How well do first-principles methods describe Ba4Nd2Cu2O9 (P-4n2)?

Volume. Calculations give 16.34 Å³/atom with r2SCAN+U and 16.33 Å³/atom with r²SCAN. Measurements give 16.60 Å³/atom (diffraction).